PBE gives AgCu2Sn (P3m1, No. 156) a V/N of 16.4 Å³/atom.

MACE-MPA-0 (machine-learned potential) gives Ti2GeO6 (C222) a V/N of 19.2 Å³/atom.

MACE-MPA-0 (machine-learned potential) gives SrBaRhO4 (I4mm) a V/N of 15.1 Å³/atom.

WC predicts that AlCu2InO4 (P-3m1, No. 164) has a V/N of 11.9 Å³/atom.

PBE+D3(BJ) gives ordered MoS1.5Te0.5 (P3m1, No. 156) (-4.5% equibiaxial strain in (0001)) a V/N of 17.4 Å³/atom.

Measurements on LiTaO3 (R3c) find a volume of 10.57 Å³/atom (293 K, diffraction). r2SCAN predicts that ferroelectric LiTaO3 (R3c) has a V/N of 10.5 Å³/atom.

Measurements on LaPO4 (P21/c) find a volume of 12.79 Å³/atom (diffraction). PBEsol gives rhabdophane-type lanthanum(III) phosphate a V/N of 16.0 Å³/atom.

rigid-ion Morse (force field) gives Mg3O8Si2Zn (R-3m, No. 166) a V/N of 9.6 Å³/atom.

MACE-MPA-0 (machine-learned potential) gives CN4Nb4Ta (P3m1, No. 156) a V/N of 11.1 Å³/atom.

PBEsol predicts that Fe2Ga (Cmmm, No. 65) has a V/N of 11.8 Å³/atom.

PET-OMAD-S (machine-learned potential) gives GeSiSn2Te8 (Pmmm, No. 47) a V/N of 31.9 Å³/atom.

PET-OMat-S (machine-learned potential) gives AlGa5N6 (R3, No. 146) (-1.6% equibiaxial strain in (0001)) a V/N of 11.3 Å³/atom.